First-principles data

| crystal | space group | system | functional | remark | result | lab value |
|---|---|---|---|---|---|---|
| B1 SrSe | - | 8 GPa | PBEsol on HSE06 bands+SOC | - | directionally averaged electron mobility at 300 K 91.07 cm² V⁻¹ s⁻¹; isotropically averaged hole mobility (T = 300 K) 53.52 cm² V⁻¹ s⁻¹ | - |
| CaCuN | P63/mmc | - | PET-MAD-S 1.6 (machine-learned potential) | - | lowest Γ-point phonon frequency excluding acoustic modes (imaginary reported as negative) 120.0 cm^-1 | - |
| hcp Cd | - | - | DFT-PBEsol | - | V/N 20.8 Å³ per atom | volume = 21.59 Å³/atom (diffraction) |
| LuCuS2 | P3m1 | - | DFT-PBEsol | - | ΔEf -1.39 eV per atom | - |
| Al | Fm-3m | - | DFT (LDA) | - | V/N 15.8 Å³ per atom | volume = 16.41 Å³/atom (diffraction) |
| TaAl2B6 | R-3m | - | DFT-PBE | - | theoretical band-gap energy 0.00 eV | - |
| TaRuCN | P3m1 | - | DFT-PBEsol | - | B0 265 GPa | - |
| SrCu2Se2 | I4/mmm | - | PET-OMAD-S (machine-learned potential) | - | ΔEf -0.84 eV per atom | - |
| NbMoCN | P3m1 | - | DFT-PBEsol | - | bulk resistivity at room temperature 29.6 μΩ·cm | - |
| α-Zr2N2S | - | (0001) in-plane biaxial strain of +3% | DFT-PBEsol | - | polycrystalline shear wave velocity 3.777 km s⁻¹; elastic Debye temperature θD 510.0 K | - |
| MgO | Fm-3m | +2% biaxial strain in the (110) plane | PET-OMat-S (machine-learned potential) | - | energy relative to the unstrained structure 8.347 meV/atom; mean biaxial stress (tension positive) 6.763 GPa | - |
| cubic SrCl2 | - | 1 GPa | DFT-PBEsol | without LO-TO splitting | highest optical phonon frequency at Γ 188 cm^-1 | - |